Compound & Space group & Method & V/N [Å³ per atom] & experiment \\
\hline
Ca3Sc5Al4 & P4/mmm & DFT-PBEsol & 23.8 & - \\
Cd1 S2 Zn1 & P$\bar{4}$m2, no. 115 & DFT-r2SCAN & 22.3 & - \\
MgB2C2 & Pnnm & DFT-r2SCAN & 9.2 & - \\
MgGa2 & Cmcm & DFT-r2SCAN & 18.2 & MgGa2 (P63/mmc): volume = 19.01 Å³/atom (diffraction) \\
Ca1 P2 Sn2 & R$\bar{3}$m, no. 166 & r2SCAN+rVV10 & 24.2 & - \\
Te4 Ti5 & I4/m, no. 87 & DFT-r2SCAN & 22.4 & volume = 21.65 Å³/atom (diffraction) \\
Co1 F5 Li3 & P2$_1$, no. 4 & r2SCAN+U & 9.3 & - \\
C1 F1 O3 Rb3 & R3m, no. 160 & r2SCAN+rVV10 & 18.3 & C1 F1 O3 Rb3 (R-3c): volume = 18.92 Å³/atom (diffraction) \\